Calculated properties

Formula & Symmetry & System & expt. & Functional & Remark & Volume [Å³ per atom] \\
\hline
SnSi3Ge4 & P3m1, trigonal & - & - & GFN1-xTB (tight binding) & - & 24.1 \\
Mg3Ir & P63/mmc & - & volume 18.43 Å³/atom (diffraction) & PET-OMat-S (machine-learned potential) & - & 18.8 \\
Hg4Se3S & P-43m, cubic & - & - & PET-OMat-S (machine-learned potential) & - & 29.8 \\
Ga2AlP2N & P3m1, trigonal & - & - & DFT-LDA & - & 16.8 \\
TaIrV & Pnma & - & - & GGA-PBEsol & - & 15.4 \\
SiIn & F-43m, cubic & - & - & PET-OMAD-S (machine-learned potential) & - & 27.1 \\
Li2BiSbO6 & R3, rhombohedral & - & - & GGA-PBEsol & - & 11.9 \\
Co & Fm-3m, cubic & - & volume 11.13 Å³/atom (diffraction) & r²SCAN & - & 10.9 \\
Mg2LaTaO6 & C2/m, monoclinic & - & - & GGA-PBE & - & 13.8 \\
In2SeS & Pmn2_1, orthorhombic & +0.8% isotropic strain within the (001) plane & - & r²SCAN & - & 26.8 \\
InGaPSb & Pm, monoclinic & +0.75% isotropic strain within the (001) plane & - & SevenNet-0 (machine-learned potential) & - & 28.3 \\
ZnIn6GeN8 & P3m1, trigonal & - & - & GGA-PBE & - & 14.9 \\
B5P3N2 & R3m, rhombohedral & - & - & r²SCAN & - & 9.4 \\
YSi2NbO8 & I-4m2, tetragonal & - & - & MACE-MPA-0+D3(BJ) (machine-learned potential) & - & 11.3 \\
ZrNbZn2 & Amm2, orthorhombic & - & - & GGA-PBE & - & 17.8 \\
SnSi4Ge5 & I-4m2 & - & - & GGA-PBE & - & 23.5 \\
GeZr2O6 & C222 & - & - & GGA-PBE & doubtful & 22.6 \\
PtNi2Al3 & Fmm2 & -1.2% uniaxial strain along [100] & - & GGA-PBEsol & - & 13.2 \\
Al3P2As & Imm2 & - & - & GGA-PBEsol & - & 21.2 \\
GaAl3N4 & R-3m, rhombohedral & +0.75% isotropic strain within the (11-20) plane & - & MACE-MPA-0 (machine-learned potential) & - & 8.8 \\
Sr2IrNiO6 & I4/m, tetragonal & P = 8 GPa & - & GGA-PBE & - & 11.8 \\
rock-salt NbC & Fm-3m & -2.4% biaxial strain in the (001) plane & unstrained NbC (Fm-3m): volume 11.16 Å³/atom (diffraction) & PET-OMat-S (machine-learned potential) & - & 11.0 \\
Mo7W & Im-3m & - & - & EAM (force field) & - & 15.7 \\
Ga3AlAs4 & Amm2 & -4.5% uniaxial strain along [001] & - & GGA-PBE & - & 23.5 \\
CdZn4S5 & R3m, rhombohedral & uniaxially strained by -1% along [0001] & - & Stillinger-Weber (force field) & - & 20.7 \\
NbSi4C5 & I-4m2, tetragonal & - & - & PET-OMat-S (machine-learned potential) & - & 11.3 \\
MoTeC2Se2 & P2/m, monoclinic & - & - & GGA-PBE & - & 22.4 \\
K2RuCl3Br3 & R3m, rhombohedral & - & - & GGA-PBE & - & 29.9 \\
NiAs-type TiTe & - & - & volume 20.34 Å³/atom (diffraction) & SevenNet-0 (machine-learned potential) & - & 21.5 \\
antifluorite Mg2Sn & - & P = 4 GPa & Mg2Sn (Fm-3m) at ambient pressure: volume 25.80 Å³/atom (diffraction) & WC & - & 24.0 \\
Pb3SeTe2 & C2/m & Immm order & - & MACE-MPA-0 (machine-learned potential) & - & 33.7 \\
Pt3Cu3Al2 & R-3m & - & - & EAM (force field) & - & 13.1 \\